{"formula": "AgBa2", "sg": "P31m", "xc": "r2SCAN", "lattice constant a [Å]": 9.134, "lattice constant c [Å]": 5.275}
{"formula": "UNaO4", "sg": "R-3m", "lab value": "a = 3.954, c = 17.66 Å (diffraction)", "xc": "PBEsol", "lattice constant a [Å]": 3.943, "lattice constant c [Å]": 17.76}
{"formula": "rock-salt GaN", "sg": "Fm-3m", "case": "B substituting for Ga, 1 in 27", "xc": "r2SCAN", "lattice constant a [Å]": 4.224, "mean distance from the doped site to its 6 nearest neighbours [Å]": 1.972, "change in volume per atom [%]": 0.508}
{"formula": "Ba2YOsO6", "sg": "Fm-3m", "case": "Hf substituting for Y, 1 in 4", "xc": "r2SCAN", "remark": "not the ground state", "lattice constant a [Å]": 8.327, "mean distance from the doped site to its 6 nearest neighbours [Å]": 2.113, "change in volume per atom [%]": -1.739}
{"formula": "alpha-Ti", "sg": "P63/mmc", "case": "Zn substituting for Ti, 1 in 36", "xc": "r2SCAN", "lattice constant a [Å]": 2.927, "lattice constant c [Å]": 4.633, "mean distance from the doped site to its 12 nearest neighbours [Å]": 2.871, "change in volume per atom [%]": -0.690}
{"formula": "AlYCO", "sg": "P63mc", "xc": "r2SCAN", "lattice constant a [Å]": 3.439, "lattice constant c [Å]": 10.45}
{"formula": "Cu2MgO3", "sg": "Pmmn", "case": "substitutional tantalum on the magnesium site (Ta_Mg), 1 in 8", "xc": "r2SCAN", "lattice constant a [Å]": 4.082, "lattice constant b [Å]": 9.484, "lattice constant c [Å]": 3.156, "mean distance from the doped site to its 6 nearest neighbours [Å]": 2.009, "change in volume per atom [%]": 2.222}
{"formula": "CuBC4N4", "sg": "P-43m", "case": "Re substituting for Cu, 1 in 4", "xc": "r2SCAN", "lattice constant a [Å]": 5.393, "mean distance from the doped site to its 4 nearest neighbours [Å]": 1.935, "change in volume per atom [%]": 0.428}
{"formula": "CaKP", "sg": "P4/nmm", "xc": "HSE06", "lattice constant a [Å]": 5.021, "lattice constant c [Å]": 7.490, "density [g/cm³]": 1.937, "mean distance to the nearest neighbour [Å]": 2.998, "mean distance from P to its 5 nearest neighbours [Å]": 2.951}
{"formula": "Sn3GaZn4Sr2", "sg": "P-4m2", "case": "substitutional antimony on the tin site (Sb_Sn) (4-fold site), 1 in 12", "xc": "r2SCAN", "lattice constant a [Å]": 4.533, "lattice constant c [Å]": 11.33, "mean distance from the doped site to its 4 nearest neighbours [Å]": 2.737, "change in volume per atom [%]": 0.396}
{"formula": "CdCuCsSe2", "sg": "Cmme", "xc": "r2SCAN", "lattice constant a [Å]": 6.685, "lattice constant b [Å]": 14.69, "lattice constant c [Å]": 6.118}
{"formula": "Ta3V7Ge6", "sg": "P-62m", "xc": "r2SCAN", "lattice constant a [Å]": 7.390, "lattice constant c [Å]": 4.952}
{"formula": "InZn3Au4", "sg": "Pmma", "case": "substitutional cadmium on the indium site (Cd_In), 1 in 4", "xc": "PBEsol", "remark": "doubtful: the k-mesh, or the interpolation on it, may be too coarse", "lattice constant a [Å]": 8.644, "lattice constant b [Å]": 6.866, "lattice constant c [Å]": 4.389}
{"formula": "Sn3Se4", "sg": "R-3m", "xc": "r²SCAN+rVV10", "lattice constant a [Å]": 4.040, "lattice constant c [Å]": 39.27, "density [g/cm³]": 6.030, "mean distance to the nearest neighbour [Å]": 2.800, "mean spacing of the layers [Å]": 13.09}
{"formula": "AgGa2AsSe2", "sg": "I-4m2", "xc": "r2SCAN", "lattice constant a [Å]": 3.985, "lattice constant c [Å]": 18.30, "density [g/cm³]": 5.486, "mean distance to the nearest neighbour [Å]": 2.478, "shortest distance between two atoms [Å]": 2.442}
{"formula": "Ag3Sr5", "sg": "Fmmm", "case": "substitutional barium on the strontium site (Ba_Sr) (4-fold site), 1 in 20", "xc": "r2SCAN", "lattice constant a [Å]": 11.93, "lattice constant b [Å]": 11.98, "lattice constant c [Å]": 16.13, "mean distance from the doped site to its 4 nearest neighbours [Å]": 3.431, "change in volume per atom [%]": 0.597}
{"formula": "Ga5In3Te4Se4", "sg": "Pm", "xc": "r²SCAN+D3(BJ)", "lattice constant a [Å]": 6.962, "lattice constant b [Å]": 4.013, "lattice constant c [Å]": 16.95}
{"formula": "Al5GaPAs5", "sg": "Pmm2", "xc": "r2SCAN", "lattice constant a [Å]": 3.991, "lattice constant b [Å]": 3.991, "lattice constant c [Å]": 16.91}
{"formula": "Hf2CoGe2", "sg": "Cmmm", "case": "Ni substituting for Co, 1 in 6", "xc": "r2SCAN", "lattice constant a [Å]": 8.830, "lattice constant b [Å]": 8.829, "lattice constant c [Å]": 4.181, "mean distance from the doped site to its 4 nearest neighbours [Å]": 2.429, "change in volume per atom [%]": 0.192}
{"formula": "SrAu4Sn", "sg": "F-43m", "xc": "r2SCAN", "lattice constant a [Å]": 8.023}
{"formula": "InAgYSr", "sg": "I-4m2", "xc": "PBEsol", "lattice constant a [Å]": 5.346, "lattice constant c [Å]": 7.542, "density [g/cm³]": 6.152, "mean distance to the nearest neighbour [Å]": 3.271, "mean distance from Sr to its 8 nearest neighbours [Å]": 3.271}
{"formula": "Pb8S3Se3Te2", "sg": "Pm", "case": "substitutional tin on the lead site (Sn_Pb) (site 1 of 8), 1 in 16", "xc": "r2SCAN", "lattice constant a [Å]": 7.550, "lattice constant b [Å]": 4.381, "lattice constant c [Å]": 14.61, "mean distance from the doped site to its 6 nearest neighbours [Å]": 3.050, "change in volume per atom [%]": 0.603}
{"formula": "PtHfSe2Te2", "sg": "P-3m1", "xc": "r²SCAN+rVV10", "lattice constant a [Å]": 3.816, "lattice constant c [Å]": 12.11}
{"formula": "Ga2TiMg", "sg": "P4/mmm", "case": "substitutional cadmium on the magnesium site (Cd_Mg), 1 in 8", "xc": "r2SCAN", "lattice constant a [Å]": 4.086, "lattice constant c [Å]": 3.894, "mean distance from the doped site to its 12 nearest neighbours [Å]": 2.860, "change in volume per atom [%]": 0.463}